Benchmark for NaPd3O4 (Pm-3n)

### Lattice constant a
| source | value | notes |
|---|---|---|
| PBE | 5.728 Å | calculated |
| r2SCAN | 5.672 Å | calculated |
| expt. | 5.648 Å | cubic NaPt3O4 type, powder, diffraction |